PBEsol+D3(BJ) gives orthorhombic BiCdAu6 (Pmm2, orthorhombic) an average DOS within approximately ±0.2 eV of the Fermi level of 0.239 states/eV per atom.

r2SCAN gives tetragonal CoIr9Ru2 (P4/mmm, tetragonal) (at 1.5 gigapascals) a total magnetic moment per atom of 0.2 Bohr magnetons per atom.

r2SCAN predicts that tetragonal Sc2Ba2P2O (I4/mmm, tetragonal) has a formation enthalpy of -1.9 eV per atom.

r2SCAN predicts that AlCo3 (R-3m) has a total magnetic moment per atom of 1.1 Bohr magnetons per atom.

r2SCAN gives trigonal Pt3Hf2Si4 (P-3m1, trigonal) a reflectance R at λ = 589 nm of 45.05 %, a real part of the complex refractive index at 589 nm of 3.871 and an imaginary refractive index (193 nm) of 1.968.

HSE06 gives tetragonal RuMg6S6O2 (I4/mmm, tetragonal) a calculated E_gap of 2.2 eV.

HSE06 gives rhombohedral Fe2YbO4 (R-3m, rhombohedral) (remark: 4f moments left out) a maximum spin magnetic moment on a single atom of 4.129 Bohr magnetons.

r2SCAN predicts that γ''-NbNi3 (I4/mmm) (+1% uniaxial strain along [001]) has an average transverse strain of -0.332 %.

PBEsol gives Pb2MnReO6 (Fm-3m) (remark: doubtful) an average volume per atom of 12 Å³ per atom.

LDA (VWN) predicts that tetragonal MnBaAs (P4/nmm, tetragonal) has an average DOS within approximately ±0.2 eV of the Fermi level of 0.700 states/eV per atom, a spin polarisation near the Fermi level of -32.48 % and a maximum spin magnetic moment on a single atom of 1.832 Bohr magnetons.

PBEsol gives rhombohedral RuKO3 (R-3, rhombohedral) a formation enthalpy of -1.3 eV per atom.

r2SCAN predicts that TiTa2NiSi4 (Pmm2) (at 3 GPa) (remark: doubtful: it relaxed to a cell whose proportions differ from the given one's by over 8%) has an average DOS within approximately ±0.2 eV of the Fermi level of 0.427 states/eV per atom.

LDA predicts that Pd4Cu3Ga (Cmmm) (Cmmm order with 42% unlike pairs) has an average DOS within approximately ±0.4 eV of the Fermi level of 0.263 states/eV per atom.

HSE06 gives trigonal WNb2Si3C6 (P3m1, trigonal) (under +6.75% shear between [11-20] and [0001]) a calculated E_gap of 0.0 eV.

r2SCAN predicts that monoclinic AlGaIn4Sb6 (Cm, monoclinic) (remark: doubtful: the gap is so narrow that the bands may be inverted) has an orientationally averaged effective hole mass (harmonic average) of 0.047 mₑ.

HSE06+BSE predicts that CH3Br (Cmc21) has a binding energy of the lowest zero-momentum exciton of 2.616 eV, a lowest optically allowed excitonic transition energy of 5.006 eV and a refractive index at λ = 589 nm from the Bethe–Salpeter equation of 1.712.

MACE-MPA-0 (machine-learned potential) predicts that tetragonal Ni4Pt4RuFe (P4mm, tetragonal) ((110) in-plane biaxial strain of +0.75%) has an energy relative to the unstrained structure of 1.295 meV/atom and an average in-plane stress (tensile positive) of 2.038 GPa.

r2SCAN0 gives Cd2AlBiO6 (R3) (on the lattice of Cd2GaBiO6) a calculated E_gap of 2.7 eV.

HSE06+D3(BJ) gives triclinic C4H10S (P1, triclinic) (remark: doubtful: it includes the strain energy of another functional's geometry) a formation enthalpy of -0.2 eV per atom.

HSE06 predicts that orthorhombic BiNa2Rb (Cmcm, orthorhombic) has an average DOS within approximately ±0.2 eV of the Fermi level of 0.088 states/eV per atom.

HSE06 gives Sc4AsSe3 (I4/mmm) a B0 of 89 GPa.

r2SCAN+D3(BJ) predicts that P (R-3m) (at 4 GPa) has an average volume per atom of 20 Å³ per atom. Experiment gives P (Cmce) at ambient pressure a volume of 19.03 Å³/atom (293 K, diffraction).

PBEsol predicts that half-Heusler RhThSb has an electron effective mass of 0.32 mₑ.

SCAN predicts that tetragonal NiGeTe2 (P4/nmm, tetragonal) has an average DOS within approximately ±0.2 eV of the Fermi level of 0.568 states/eV per atom.

rMS-RPBEl predicts that orthorhombic SbNO2F6 (Cmmm, orthorhombic) (at 2 gigapascals) has a calculated E_gap of 4.0 eV.

PBEsol gives rhombohedral Ni9ScMg2 (R-3m, rhombohedral) a formation enthalpy of -0.3 eV per atom.

mBEEF gives Ti2Rh8Zn3InGa2 (I4/mmm) (remark: doubtful: it includes the strain energy of another functional's geometry) a formation enthalpy of -0.8 eV per atom.

RS-DDH gives monoclinic C28H16N2 (C2/c, monoclinic) a calculated E_gap of 2.9 eV.

evGW0@r2SCAN predicts that trigonal MoY2Ca3O9 (P-3m1, trigonal) has a calculated Eg (direct) of 4.184 eV.

HSE06 gives cubic AuTlRb2H6 (Fm-3m, cubic) (remark: doubtful: it includes the strain energy of another functional's geometry) a formation enthalpy of 0.0 eV per atom.

EAM (force field) predicts that cubic Pd12Ta (Im-3, cubic) has a lowest zone-center optical phonon frequency (negative if imaginary) of 63.55 1/cm.

HSE06 gives SrMnSb2 (P4/nmm) (+1.5% biaxial strain in the (001) plane) a total magnetic moment per atom of 0.0 Bohr magnetons per atom.